{"formula": "rock-salt LuBi", "case": "+1.6% uniaxial strain along [111]", "xc": "WC", "density of states within about 0.2 eV of the Fermi level [states/eV per atom]": 0.152, "mean Fermi velocity [10⁵ m/s]": 7.735, "energy relative to the unstrained cell [meV/atom]": 1.561, "uniaxial stress, positive in tension [GPa]": 1.085}
{"formula": "GaP", "sg": "P6₃/mmc, no. 194", "xc": "DFT (PBEsol)", "density of states within about 0.2 eV of the Fermi level [states/eV per atom]": 0.363, "energy relative to the R-3m structure [meV/atom]": 258.6}
{"formula": "InSbPAs", "sg": "Pmm2, no. 25", "xc": "PET-OMat-S (machine-learned potential)", "remark": "without LO-TO splitting", "highest zone-center phonon frequency [cm-1]": 239}
{"formula": "SnGe6Si", "sg": "P3m1", "case": "+1.5% uniaxial strain along [0001]", "xc": "HSE06 hybrid DFT", "remark": "doubtful: the step to a band edge, which was taken from another method's bands, may not hold here", "computed band gap [eV]": 0.00}
{"formula": "TiMo₃C₄", "sg": "C2/m, no. 12", "case": "-1% biaxial strain in the (001) plane", "xc": "PET-OMAD-S (machine-learned potential)", "energy relative to the unstrained cell [meV/atom]": 3.778, "mean in-plane stress, positive in tension [GPa]": -6.059}
{"formula": "alpha-GeTe", "sg": "R3m, no. 160", "xc": "DFT (PBE)", "lattice constant a [Å]": 4.219, "lattice constant c [Å]": 10.86, "density [g/cm³]": 5.957, "mean distance to the nearest neighbour [Å]": 2.847, "shortest distance from Ge to its first shell of neighbours [Å]": 2.847, "longest distance from Ge to its first shell of neighbours [Å]": 2.847, "measured": "a = 4.16, c = 10.677 Å (powder XRD), density = 6.14 g/cm³"}
{"formula": "AlB₃N₄", "sg": "P6̄m2, no. 187", "case": "at 6 GPa", "xc": "PBE0", "computed smallest direct gap [eV]": 5.734}
{"formula": "CaNi₂Si₂", "sg": "I4/mmm, no. 139", "xc": "SCAN", "density of states within about 0.2 eV of the Fermi level [states/eV per atom]": 0.535}
{"formula": "InAl₃N₄", "sg": "P3m1, no. 156", "xc": "DFT (PBEsol)", "lattice constant a [Å]": 3.207, "lattice constant c [Å]": 20.92, "density [g/cm³]": 4.487, "mean distance to the nearest neighbour [Å]": 1.914, "shortest distance from Al to its first shell of neighbours [Å]": 1.873, "longest distance from Al to its first shell of neighbours [Å]": 1.939}
{"formula": "MgCo6Ge6", "sg": "P6/mmm", "case": "-1.5% biaxial strain in the (0001) plane", "xc": "DFT (PBEsol)", "lattice constant a [Å]": 4.918, "lattice constant c [Å]": 7.682, "density [g/cm³]": 8.396, "mean distance to the nearest neighbour [Å]": 2.420, "shortest distance from Ge to its first shell of neighbours [Å]": 2.386, "longest distance from Ge to its first shell of neighbours [Å]": 2.592, "measured": "unstrained MgCo6Ge6 (P6/mmm): a = 5.071, c = 7.745 Å (diffraction)"}
{"formula": "Sr₂NCl", "sg": "R3̄m, no. 166", "case": "-1% biaxial strain in the (0001) plane", "xc": "DFT (PBEsol)", "strain normal to the (0001) plane [%]": 0.643}
{"formula": "Sr2ZrSnO6", "sg": "C2/m", "xc": "DFT-LDA", "remark": "doubtful: it includes the strain energy of another functional's geometry", "formation energy [eV/atom]": -3.19}
{"formula": "BiSbTe₃", "case": "2D sheet, +0.5% biaxial strain in its plane", "xc": "DFT (PBEsol)", "computed band gap [eV]": 0.69}
{"formula": "InAlBi₂", "sg": "Pmm2, no. 25", "case": "on the lattice of InAlSb2", "xc": "RPBE", "density of states within about 0.2 eV of the Fermi level [states/eV per atom]": 0.432, "mean Fermi velocity [10⁵ m/s]": 9.540}
{"formula": "CdCo₂Zn₇O₁₀", "sg": "P3m1, no. 156", "xc": "PBE+U", "net magnetic moment [μB/atom]": 0.30}
{"formula": "Cs2SeBr6", "sg": "Fm-3m", "case": "-1.2% uniaxial strain along [111]", "xc": "PBE+D3", "energy relative to the unstrained cell [meV/atom]": 0.363, "uniaxial stress, positive in tension [GPa]": -0.269}
{"formula": "TiVO₄", "sg": "P2₁/c, no. 14", "xc": "LAK", "computed band gap [eV]": 0.00}
{"formula": "Pb3ZrTi2O9", "sg": "Pm", "case": "+2% biaxial strain in the (010) plane", "xc": "DFT (PBEsol)", "lattice constant a [Å]": 5.904, "lattice constant b [Å]": 3.908, "lattice constant c [Å]": 9.115, "density [g/cm³]": 7.805, "mean distance to the nearest neighbour [Å]": 2.019, "shortest distance from Ti to its first shell of neighbours [Å]": 1.741}
{"formula": "Cs2PbSnI6", "sg": "P4/m", "xc": "PET-OMAD-S (machine-learned potential)", "shear modulus (Hill average) [GPa]": 6.36, "Young's modulus (Hill average) [GPa]": 16.90, "elastic constant C11 [GPa]": 20.81, "elastic constant C12 [GPa]": 15.31, "elastic constant C13 [GPa]": 9.42, "elastic constant C33 [GPa]": 40.62}
{"formula": "SnGeS2Se2", "sg": "Pm", "case": "+0.8% uniaxial strain along [001]", "xc": "PET-OMAD-S+D3(BJ) (machine-learned potential)", "volume [Å³/atom]": 20.8}
{"formula": "Ga₄Al₄As₇Sb", "sg": "Pm, no. 6", "xc": "PET-OMAD-S (machine-learned potential)", "formation energy [eV/atom]": -0.33}
{"formula": "Cd₄Zn₂SSe₅", "sg": "P3m1, no. 156", "xc": "MACE-MPA-0 (machine-learned potential)", "shear modulus (Hill average) [GPa]": 16.42, "Young's modulus (Hill average) [GPa]": 44.03, "elastic constant C11 [GPa]": 67.19, "elastic constant C12 [GPa]": 36.95, "elastic constant C13 [GPa]": 29.75, "elastic constant C33 [GPa]": 88.54}
{"formula": "Ge₃Si₃N₈", "sg": "Cc, no. 9", "case": "+3% biaxial strain in the (001) plane", "xc": "DFT (PBEsol)", "computed band gap [eV]": 2.45}
{"formula": "BiVC₂", "sg": "P6₃mc, no. 186", "case": "-2.4% biaxial strain in the (0001) plane", "xc": "SevenNet-0+D3(BJ) (machine-learned potential)", "remark": "doubtful: it relaxed to a cell whose proportions differ from the given one's by over 8%; without LO-TO splitting", "highest zone-center phonon frequency [cm-1]": 837}